Q: What does PET-MAD-S 1.6 (machine-learned potential) give for Fr4HgAsP in P21/m?
A: The volume is 46.8 A^3/atom.

Q: What does EAM (force field) give for tetragonal AuCuNi2 in I-4m2?
A: The volume is 12.6 A^3/atom.

Task: estimate the PBEsol result for rhombohedral LaSe5Y4 in R-3m.
Answer: volume 23.8 A^3/atom

Task: estimate the r²SCAN result for tetragonal Ta8Ti in I4/mmm.
Answer: volume 17.9 A^3/atom

Task: estimate the PBEsol result for tetragonal Ag2GeMgO4 in I-4.
Answer: volume 13.6 A^3/atom

Q: What does r²SCAN+rVV10 give for trigonal CoNi2Si3V3 in P3m1?
A: The volume is 13.3 A^3/atom.

Task: estimate the PET-OMat-S (machine-learned potential) result for monoclinic Co3NiPt in Cm.
Answer: volume 12.1 A^3/atom

Task: estimate the PBEsol result for orthorhombic CsI3Pb in Cmcm.
Answer: volume 44.3 A^3/atom
In experiments on CsI3Pb (Pnma), the volume is 44.51 Å³/atom (295 K, diffraction).

Task: estimate the PET-OMat-S (machine-learned potential) result for Ti2RuRhCo2Al2 in P-4m2.
Answer: volume 13.3 A^3/atom

Task: estimate the PBEsol result for monoclinic Fe2OsP4Ru in Pm.
Answer: volume 12.1 A^3/atom

Task: estimate the MACE-MPA-0 (machine-learned potential) result for CsKMgSnS4 in I222.
Answer: volume 29.1 A^3/atom

Q: What does r²SCAN give for rhombohedral ordered Hg0.5Zn0.5O in R-3m?
A: The volume is 13.5 A^3/atom.

Q: What does r²SCAN give for L12 CrNi3 in Pm-3m?
A: The volume is 11.0 A^3/atom.

Q: What does PET-OMAD-S (machine-learned potential) give for monoclinic CN5Nb4Ta2 in C2/m?
A: The volume is 10.5 A^3/atom.

Q: What does PET-MAD-S 1.6 (machine-learned potential) give for tetragonal IO4Tl in I41/a?
A: The volume is 18.4 A^3/atom.

Task: estimate the r²SCAN result for orthorhombic Au3Ba2Ga3SrZn6 in Fmm2.
Answer: volume 21.7 A^3/atom

Q: What does PBEsol give for cubic AgInPdRh in F-43m?
A: The volume is 15.9 A^3/atom.

Q: What does MACE-MPA-0 (machine-learned potential) give for hexagonal Ir3Ni in P-6m2?
A: The volume is 13.7 A^3/atom.

Q: What does LDA give for monoclinic ordered NaCl0.8Br0.2 in C2/m?
A: The volume is 21.5 A^3/atom.

Task: estimate the HISS result for monoclinic Al4Ca2LaSi4Y in C2/m.
Answer: volume 21.9 A^3/atom

Q: What does PBEsol give for tetragonal CoFeRh2 in I-4m2?
A: The volume is 12.2 A^3/atom.

Q: What does PBEsol give for orthorhombic AgCo2Cu4In3 in Amm2?
A: The volume is 14.9 A^3/atom.

Task: estimate the PBEsol result for KNaO in P3m1.
Answer: volume 20.0 A^3/atom

Q: What does HSE06 give for orthorhombic P2Sb2Ti in Amm2?
A: The volume is 21.1 A^3/atom.

Task: estimate the PBEsol result for cubic Hf4Mn7RuTa4 in P-43m.
Answer: volume 14.6 A^3/atom

Q: What does r²SCAN+D3(BJ)-ATM give for CsZnInP2 in C2/m?
A: The volume is 28.0 A^3/atom.

Task: estimate the r²SCAN+D3(BJ)-ATM result for monoclinic Cd2MgSTe2 in Cm.
Answer: volume 30.6 A^3/atom

Task: estimate the HSE06 result for monoclinic Br6Tl2Zr in C2/m.
Answer: volume 35.5 A^3/atom

Q: What does SevenNet-l3i5 (machine-learned potential) give for monoclinic BiInS2 in C2/m?
A: The volume is 26.6 A^3/atom.

Q: What does PET-MAD-S 1.6 (machine-learned potential) give for BaMg2AgSi in Fmm2?
A: The volume is 25.2 A^3/atom.

Q: What does HSE06 give for orthorhombic ordered PbCd3Se2Te1.5S0.5 in Fmm2?
A: The volume is 33.3 A^3/atom.

Task: estimate the PBEsol result for orthorhombic ordered Hg0.25Mg0.5Zn0.25Te in Pmm2.
Answer: volume 32.1 A^3/atom